## TiHfBa₂O₆ in P4mm
r2SCAN results
computed band gap: 2.94 eV
experiment: BaHf0.5Ti0.5O3 (alloy, amorphous): optical gap 4.6 eV (film, spectroscopic ellipsometry)

## ZnMgTe₂ in P-4m2
DD-RSH-CAM with spin-orbit coupling results
computed band gap: 2.83 eV

## rocksalt PbTe in Fm-3m
HSE06 results
computed band gap: 1.16 eV
experiment: band gap 0.3 eV (298 K)

## Sn₂ZnBeAs₄ in I-42m
HSE06 results
computed band gap: 0.82 eV

## palmierite-type Ba3Nb2O8 in R-3m
r²SCANh results
computed band gap: 6.08 eV

## SnGa₂MgN₄ in I-42m
DD-r²SCANH with spin-orbit coupling results
computed band gap: 2.81 eV

## NbKAs₂O₈ in P2₁/c
G0W0 with spin-orbit coupling results
computed band gap: 6.49 eV

## γ2-Mn5Al8 in R3m
r2SCAN results
computed band gap: 0.00 eV

## HfCa₆S₈ in Fm-3m
HSE06 results
computed band gap: 3.30 eV

## SrZn₂As₂O₈ in P2₁/c
HSE06 results
computed band gap: 5.10 eV

## HgAg₂SiSe₄ in Pmn2₁
HSE06 results
computed band gap: 1.02 eV

## AlPt₂ in Pmma
r2SCAN results
computed band gap: 0.00 eV

## AlAc₃Se₆ in Cmc2₁
DD-r²SCANH with spin-orbit coupling results
computed band gap: 3.36 eV

## tetradymite-type Bi₂Te₂Se in R-3m
r²SCAN+D4 results
computed band gap: 0.61 eV
experiment: band gap 0.3 eV (n-type)

## cristobalite-like GeSe₂ in I-42d
DD-RSH-CAM with spin-orbit coupling results
computed band gap: 2.67 eV
experiment: GeSe2 (amorphous): optical gap 2.2 eV (optical absorption)

## PtCd₆O₈ in Fm-3m
HSE06 results
computed band gap: 1.14 eV

## SnO in Pmn2₁
HSE06 results
computed band gap: 2.08 eV
experiment: SnO (P4/nmm): band gap 0.7 eV

## Sn₂SrO₃ in Pcca
HSE06 results
computed band gap: 2.77 eV

## Sc2TiPt3 in Immm
r2SCAN results
computed band gap: 0.00 eV

## orthorhombic CaGe₂O₅
r²SCANh results
computed band gap: 4.79 eV

## PbGeO₃ in R-3
an optimally tuned hybrid with spin-orbit coupling results
computed band gap: 4.48 eV
experiment: PbGeO3 (phase not stated): optical gap 3.94 eV (powder, nanostructure, flower-like microstructures of nanorods 100-300 nm wide, optical absorption edge)

## AlCdSbTe in Cc
HSEsol results
computed band gap: 1.76 eV

## CaSrGe in Pnma
r2SCAN results
computed band gap: 0.75 eV

## CaZrGeO5 in P-1
HSE06 results
computed band gap: 5.67 eV

## MgCd3Te4 in P-43m
DD-r²SCANH with spin-orbit coupling results
computed band gap: 2.13 eV

## zircon-type ScPO₄
r2SCAN results
computed band gap: 5.18 eV
experiment: optical gap 7.5 eV (powder, exciton peak in VUV luminescence excitation spectrum)

## Mo₃N₂ in R-3m
rev-vdW-DF2 results
computed band gap: 0.00 eV

## Zr₂N₂S in P6₃/mmc
r²SCAN+rVV10 results
computed band gap: 0.88 eV
experiment: Zr2N2S (P63/mmc): optical gap 2.9 eV (film, nanostructure, 99 nm, ellipsometry)

## BiAgBaSe₃ in Cmcm
HSE06 results
computed band gap: 1.79 eV

## PrGeO in R-3m
HSE06 results
remark: 4f levels left out
computed band gap: 0.98 eV

## LiH₂PO₄ in Pna2₁
HSE06 results
computed band gap: 7.62 eV

## KNbCl6 in C2/c
HSE06 results
computed band gap: 3.23 eV